Simulation summary

With DFT-HSE06, we obtain for neodymium hexaboride in Pm-3m, cubic a volume of 10 Å³ per atom. When it is measured, the volume is 10.05 Å³/atom (diffraction).
With r²SCAN+D3, we obtain for CsGdHgSe3 in Cmcm, orthorhombic (remark: in its own antiferromagnetic order) a magnetic moment of 0.0 μB per atom.
With HSEsol, we obtain for gallium tribromide in P21/c, monoclinic a volume of 35 Å³ per atom. Experimentally, it has a volume of 32.76 Å³/atom (diffraction).
Calculations on K3B6O10Cl in R3m (on the r2SCAN structure) with r²SCAN0 yield a calculated band gap of 8.0 eV.
Calculations on manganese titanate-I with B3LYP (remark: in its own antiferromagnetic order) yield a magnetic moment of 0.0 μB per atom.
Calculations on C15 HfV2 with rVV10 yield a magnetic moment of 0.0 μB per atom.
Calculations on SrMg3SiN4 in I41/a, tetragonal with DFT-r2SCAN yield a formation energy of -1.2 eV per atom.
Calculations on KAl3(SO4)2(OH)6 in R-3m with DFT-HSE06 yield a Debye temperature of 634 K.
With G₀W₀@r²SCAN, we obtain for CsNbB2O6 in Pmn21, orthorhombic (r2SCAN-optimized structure) a calculated band gap of 5.8 eV.
Calculations on CsCuZrS3 in Cmcm with r²SCAN+D3 yield a volume of 24 Å³ per atom.
With revTPSS, we obtain for ScF3 in Pm-3m a lattice constant a of 4.053 Å. Measurements on ScF3 (Pm-3m) find a = 4.01 Å (cubic, A-site-vacant perovskite).
Calculations on cubic mercuric fluoride with r²SCAN-L yield a formation energy of -1.5 eV per atom. Experimentally, it has a formation enthalpy of -405 kJ/mol (298 K).
Calculations on CuSiO3·H2O dioptase with rev-vdW-DF2 yield a calculated band gap of 0.8 eV. As measured, it has a band gap of 3.8 eV (rhombohedral dioptase, hexahydrate, powder, 300 K, UV-VIS reflectance).
With HSE06+D3, we obtain for BiCdO2Cl in P21/m, monoclinic a volume of 18 Å³ per atom. In the lab, it shows a volume of 18.65 Å³/atom (293 K, diffraction).
Calculations on orthorhombic strontium hydride with LAK yield a lattice constant a of 6.405 Å, a lattice constant b of 3.858 Å and a lattice constant c of 7.379 Å. As measured, it has a = 6.382, b = 3.874, c = 7.322 Å (powder X-ray diffraction, on the paper's own axes).
Calculations on AlB2-type VB2 in P6/mmm with vdW-DF-cx yield an isotropic shear modulus of 248 GPa, an isotropic Young's modulus of 580 GPa, an isotropic Poisson's ratio of 0.168, an elastic constant C11 of 691 GPa, an elastic constant C12 of 122 GPa and an elastic constant C13 of 130 GPa. As measured, it has a Young's modulus of 510 GPa.
With rev-vdW-DF2, we obtain for orthorhombic samarium aluminate a bulk modulus of 189 GPa. In experiments on it, the bulk modulus is 198 GPa (orthorhombic perovskite, Brillouin scattering).
Calculations on zircon-type holmium orthovanadate with vdW-DF3-opt2 yield a volume of 13 Å³ per atom. When it is measured, the volume is 12.98 Å³/atom (diffraction).
With BLYP, we obtain for CuAl2O4 in Fd-3m a lattice constant a of 8.227 Å. Experimentally, it has a = 8.076 Å (powder XRD).
With DFT-PBEsol, we obtain for perovskite KNiF3 in Pm-3m an isotropic shear modulus of 43.1 GPa, an isotropic Young's modulus of 111 GPa, an isotropic Poisson's ratio of 0.288, an elastic constant C11 of 165 GPa, an elastic constant C12 of 48.0 GPa and an elastic constant C13 of 48.0 GPa. Experiment gives it a shear modulus of 45.6 GPa (cubic perovskite, 298 K, Hill average of measured single-crystal elastic constants, ultrasonic pulse) and a Poisson's ratio of 0.273 (perovskite, 298 K, Hill average of measured single-crystal constants, ultrasonic pulse).
With BLYP, we obtain for alamosite (lead metasilicate) a volume of 16 Å³ per atom. Experiment gives it a volume of 14.93 Å³/atom (diffraction).
Calculations on calcium iodide in P-3m1, trigonal (cell and ions relaxed in r2SCAN+rVV10) with DD-r²SCANH with spin-orbit coupling yield a calculated band gap of 5.4 eV. Experimentally, CaI2 (P-3m1) has a band gap of 6.0 eV.
With r²SCAN0, we obtain for CsYCdSe3 in Cmcm, orthorhombic a volume of 32 Å³ per atom. In experiments on CsYCdSe3 (Cmcm), the volume is 30.91 Å³/atom (153 K, diffraction).
Calculations on K2O2 in Cmce with DFT (LDA) yield a formation energy of -1.3 eV per atom. In the lab, it shows a formation enthalpy of -494.1 kJ/mol (298.15 K).